DFT results

the Al4W11(-111) surface (P-1) was studied in DFT (r2SCAN), where its surface energy γ equals 2.96 J/m2. A neutral O vacancy in NbYBa2O6 (Fm-3m) (under oxygen-rich conditions) was studied in DFT (r2SCAN), where its E_f equals 6.77 eV. the MgSbS2Cl(201) surface (C2/m) was studied in r²SCAN+rVV10, where its surface energy γ equals 0.41 J/m2. Within r²SCAN+rVV10, L10 CuAu (P4/mmm) is found to have an enthalpy of formation of -0.06 eV atom⁻¹. Experiment gives CuAu (P4/mmm) a formation enthalpy of -18 kJ/mol (at 320 K, by liquid tin solution calorimetry). Within r²SCAN+rVV10, BeCd4S5 (I-4) is found to have an enthalpy of formation of -0.85 eV atom⁻¹. FeCo3B4 (Pm) was studied in DFT (r2SCAN), where its cell volume per atom equals 7.7 Å^3/atom. Ru5CrCa24O36 (P-3) was studied in hybrid DFT (HSE06), where its calculated bandgap energy equals 0.00 eV. ThAs (Fm-3m) was studied in RPA on RPBE's orbitals, for r²SCAN's lowest face, where its surface energy in the random phase approximation equals 1.03 J/m2. the CoV3Hf2(02-21) surface (R-3m) was studied in the study of adsorption in HSE06 (starting from r²SCAN's structures), where its ΔE_O* (HSE06) equals -3.42 eV. Mo5Ge3C (P63/mcm) was studied in DFT (r2SCAN), where its shear modulus μ equals 99 GPa and its Young's modulus (Y) equals 258 GPa. SnGa8Be15Cu8Te32 (P-4) was studied in HSEsol, where its enthalpy of formation equals -0.40 eV atom⁻¹. Within DFT (r2SCAN), AlGa3O6 (R-3) is found to have a shear modulus μ of 115 GPa and a Young's modulus (Y) of 296 GPa. β-SrGeP2O8 was studied in DFT (r2SCAN), where its elongation of the Wulff shape equals 1.05, its particle flatness (Wulff model) equals 1.44, its surface area fraction of the dominant form on the equilibrium crystal shape equals 61 %, its average surface energy γ_avg of the Wulff particle equals 0.75 J/m2, its 5 nm particle formation energy equals -2.466 eV atom⁻¹ and its equilibrium morphology sphericity equals 0.829. Within DFT (r2SCAN), AlZn3Sc4 (R-3m) is found to have a calculated bandgap energy of 0.00 eV. Within DFT (PBEsol), Ba2PbAs2O8 (R-3m) is found to have an enthalpy of formation of -2.02 eV atom⁻¹. Within DFT (r2SCAN), ZrHfO (P21/c) is found to have a shear modulus μ of 105 GPa and a Young's modulus (Y) of 263 GPa. Within hybrid DFT (HSE06), GdAg3Br6 (C2) is found to have a calculated smallest direct gap of 3.48 eV. Within DD-RSH-CAM with spin-orbit coupling, Ca2GeO4 (Pnma) is found to have a calculated bandgap energy of 7.60 eV. HfWO4 (Cmmm) was studied in r²SCAN+rVV10, where its enthalpy of formation equals -2.80 eV atom⁻¹. ScTe (P63/mmc) was studied in DFT (r2SCAN), where its cell volume per atom equals 25.4 Å^3/atom. When it is measured, the volume is 24.71 Å³/atom (293 K, diffraction). the MAX-phase GaTi2C(10-10) surface was studied in the study of adsorption in HSE06 (starting from r²SCAN's structures), where its ΔE_H* (HSE06) equals -0.793 eV. Within DFT (r2SCAN), the Cd4TeS3(11-20) surface (R3m) is found to have a surface energy γ of 0.33 J/m2. the CdMg2Se3(010) surface (Cmc21) was studied in DFT (r2SCAN), where its surface energy γ equals 0.44 J/m2. BiPd2Te (P-6m2) was studied in r²SCAN+rVV10, where its calculated bandgap energy equals 0.00 eV.